Calculated properties

[r2SCAN+D3(BJ)] rhombohedral ordered CdS₀.₈Te₀.₂ (space group R3m) (remark: doubtful: the gap is so narrow that the bands may be inverted): CBM effective mass = 0.11 m0
[r²SCAN] monoclinic PtZr₂HfS₈ (space group C2/m) (remark: without LO-TO splitting): highest-frequency Γ mode without LO–TO splitting = 337 cm⁻¹
[PET-OMat-S (machine-learned potential)] cubic ZrHf₃CN₃ (space group Pm-3m): K_0 = 248 GPa
[r²SCAN] triclinic GaAlZnSe₃Te (space group P1): average distance from Ga to its 4 nearest neighbors = 2.475 Å
[PET-OMAD-S (machine-learned potential)] zinc-blende GaN: K_0 = 179 GPa; vs observed: GaN (wurtzite, P63mc): bulk modulus = 207 GPa (single crystal, X-ray diffraction)
[GGA-PBEsol] hexagonal AuScO₂ (space group P6₃/mmc), -1% biaxial strain parallel to (0001) (remark: without LO-TO splitting): highest-frequency Γ mode without LO–TO splitting = 695 cm⁻¹
[SOGGA] orthorhombic NiCu₂W (space group Pmmm): Debye temperature from elastic constants = 337.7 K
[HSE] W3V2C5 (space group P-6m2): average volume per atom = 9.8 Å3/atom
[DFT-LDA] monoclinic In₄BNP₄ (space group Cm) (remark: doubtful: it includes the strain energy of another functional's geometry): formation energy per atom = -0.09 eV atom⁻¹
[r²SCAN] alpha-IrV, ε_[100] = -0.5%, uniaxial: lattice parameter a = 5.715 Å, lattice parameter b = 6.745 Å, length of lattice vector c = 2.813 Å, calculated density = 14.90 g/cc, average distance from each atom to its closest neighbor = 2.482 Å, shortest bond length from Ir to its first coordination sphere = 2.640 Å; vs observed: IrV (Cmmm): a = 5.791, b = 6.756, c = 2.796 Å (diffraction, on the paper's own axes)
[GGA-PBEsol] orthorhombic PbV₃ (space group Cmcm), keeping the Ti₃Pb lattice: min. optical phonon freq. at Γ (imag. as negative) = -143.2 cm⁻¹
[r2SCAN+D3(BJ)] trigonal Ga₆In₂Se₇S (space group P3m1): hole effective mass (harmonic mean over directions) = 0.333 m0
[r2SCAN+rVV10] monoclinic Ni₂CuPt₃Nb₆ (space group C2/m): formation energy per atom = -0.40 eV atom⁻¹
[GGA-PBEsol] orthorhombic GaInAsSb (space group Pmm2) (remark: without LO-TO splitting): highest-frequency Γ mode without LO–TO splitting = 231 cm⁻¹
[GGA-PBEsol] CuInSb (space group Fmmm): density of states within about 0.2 eV of the Fermi energy = 0.373 states/eV per atom, direction-averaged ω_p = 7.457 eV, product of resistivity and electron mean free path, averaged over directions = 9.759 10⁻¹⁶ Ω m²
[PET-MAD-S 1.6 (machine-learned potential)] monoclinic Tl₃Ag₃Te₄Se₂ (space group C2/m): polycrystalline shear wave velocity = 1.489 km/s, Debye temperature from elastic constants = 166.1 K